{"formula": "Sc4PSeS2", "sg": "P2/m", "xc": "PBEsol", "volume [Å3/atom]": 18}
{"formula": "C₁₄H₁₂O₈S₄", "sg": "P-1", "case": "+1% equibiaxial strain in (001)", "xc": "rVV10", "volume [Å3/atom]": 11, "measured": "unstrained C14H12O8S4 (P-1): volume 11.43 Å³/atom (100 K, diffraction)"}
{"formula": "Cr4Zn2CN", "sg": "P-3m1", "xc": "PET-OMat-S (machine-learned potential)", "volume [Å3/atom]": 11}
{"formula": "ScInS₂", "sg": "P-3m1", "xc": "SG4", "C33 [GPa]": 114.8, "C44 [GPa]": 14.33, "Poisson's ratio (Hill)": 0.311, "polycrystalline P-wave velocity [km s⁻¹]": 4.418, "polycrystalline shear wave velocity [km s⁻¹]": 2.316, "θD^el [K]": 276.5}
{"formula": "FeRuGa", "sg": "P1", "xc": "PBEsol", "formation energy per atom [eV per atom]": -0.1}
{"formula": "Ga₂Al₄AsBi₅", "sg": "P3m1", "xc": "PBEsol", "volume [Å3/atom]": 30}
{"formula": "L12 TiPd3", "sg": "Pm-3m", "case": "-3% biaxial strain in the (111) plane", "xc": "optPBE-vdW", "volume [Å3/atom]": 15, "measured": "unstrained TiPd3 (Pm-3m): volume 13.94 Å³/atom (diffraction)"}
{"formula": "TaWMoN₃", "sg": "R3", "case": "+0.75% [0001] uniaxial strain", "xc": "MACE-MPA-0 (machine-learned potential)", "energy relative to the unstrained structure [meV atom⁻¹]": 1.200, "tension-positive uniaxial stress [GPa]": 4.965}
{"formula": "3R β-CuCNS", "sg": "R3m", "xc": "r²SCAN", "volume [Å3/atom]": 17, "measured": "CuCNS (Pbca): volume 16.53 Å³/atom (diffraction)"}
{"formula": "chalcopyrite LiGaSe₂", "xc": "TM", "calculated Eg^dir [eV]": 2.403, "measured": "band gap 3.4 eV (powder, optical band gap)"}
{"formula": "Cs5AuAsP", "sg": "R-3m", "case": "R-3m order with 0% unlike pairs", "xc": "r²SCAN", "relative energy E_rel (reference: R3m ordering) [meV atom⁻¹]": 0.991}
{"formula": "Zr3O", "sg": "P6322", "xc": "r²SCAN+rVV10", "formation energy per atom [eV per atom]": -1.6}